Computed values

compound & symmetry & expt. & functional & result \\
\hline
NaPuCl4 & P4/mmm & - & r2SCAN+rVV10 & saturation magnetization 0.39 T \\
Cu$_{3}$ZnO$_{6}$H$_{6}$Cl$_{2}$ & P-3m1, no. 164 & - & r2SCAN+rVV10 & saturation magnetization 0.18 T \\
Ba3InP & C2/m & - & r2SCAN+rVV10 & saturation magnetization 0.018 T; spin polarization at E$_{F}$ 47 % \\
Pu$_{2}$CrCs$_{2}$S$_{6}$ & C2/m, no. 12 & - & r2SCAN+rVV10 & saturation magnetization 0.44 T; spin polarization at E$_{F}$ 100 % \\
LaFeSn3 & I4mm & - & DFT (r2SCAN) & saturation magnetization 0.13 T; spin polarization at E$_{F}$ -20 % \\
Ru$_{2}$YGdSi$_{4}$ & Pm, no. 6 & - & DFT (r2SCAN) & saturation magnetization 0.59 T; spin polarization at E$_{F}$ -8 % \\
Mn4AuS8 & F-43m & - & DFT (r2SCAN) & saturation magnetization 0.62 T; spin polarization at E$_{F}$ 99 % \\
NiRh4CuGa2 & P4/mmm & - & DFT (r2SCAN) & saturation magnetization 0.27 T; spin polarization at E$_{F}$ -11 % \\
Rh$_{2}$CoF$_{11}$ & Iba2, no. 45 & - & r2SCAN+U+rVV10 & saturation magnetization 0.41 T; spin polarization at E$_{F}$ -100 % \\
Co$_{5}$FeZr$_{6}$ & Cmmm, no. 65 & - & DFT (r2SCAN) & saturation magnetization 0.31 T; spin polarization at E$_{F}$ 56 % \\
La5Al2Te2 & Cmce & - & r2SCAN+rVV10 & saturation magnetization 0.11 T; spin polarization at E$_{F}$ 22 % \\
Mg$_{2}$La$_{6}$N & Fm-3m, no. 225 & - & DFT (r2SCAN) & saturation magnetization 0.066 T; spin polarization at E$_{F}$ -7 % \\
Ga$_{2}$Zr$_{2}$Sc & P4/mbm, no. 127 & - & DFT (r2SCAN) & saturation magnetization 0.12 T; spin polarization at E$_{F}$ 48 % \\
YMnO3 & P63cm & YMnO3 (hexagonal, P63cm): saturation moment per atom = 0.04 μB (in a saturating field, average per Mn over oxygen-deficient strained film on Al2O3 with coexisting ferromagnetic and antiferromagnetic regions, SQUID magnetometry) & r2SCAN+U & saturation magnetization 0.25 T \\
AuNpI6 & C2/m & - & r2SCAN+rVV10 & saturation magnetization 0.076 T; spin polarization at E$_{F}$ 15 % \\
L12 PdNi$_{3}$ & - & Ni0.75Pd0.25 (alloy, Fm-3m): saturation moment per atom = 0.59 μB & DFT (r2SCAN) & saturation magnetization 0.67 T; spin polarization at E$_{F}$ -78 % \\
C$_{8}$H$_{16}$Cl$_{2}$O$_{4}$Pu & P-1, no. 2 & - & r2SCAN+rVV10 & saturation magnetization 0.073 T \\
Pd$_{2}$Ba$_{5}$Na & Immm, no. 71 & - & DFT (r2SCAN) & saturation magnetization 0.015 T; spin polarization at E$_{F}$ 6 % \\
Al$_{3}$Ga$_{2}$O$_{8}$ & C2/m, no. 12 & - & DFT (r2SCAN) & saturation magnetization 0.092 T; spin polarization at E$_{F}$ -100 % \\
Ba5Ca2Nb3O15 & I4/m & - & DFT (r2SCAN) & saturation magnetization 0.031 T; spin polarization at E$_{F}$ -94 % \\
Ra$_{2}$PuO$_{10}$P$_{2}$ & C2/m, no. 12 & - & DFT (r2SCAN) & saturation magnetization 0.094 T \\
GaRhTi$_{2}$ & P4/mmm, no. 123 & - & DFT (r2SCAN) & saturation magnetization 0.27 T; spin polarization at E$_{F}$ 13 % \\
Zn$_{6}$AuCa$_{12}$ & Im-3, no. 204 & - & DFT (r2SCAN) & saturation magnetization 0.013 T \\
Ti$_{2}$Mn$_{6}$Ca$_{7}$SrO$_{23}$ & P1, no. 1 & - & r2SCAN+U & saturation magnetization 0.54 T; spin polarization at E$_{F}$ 100 % \\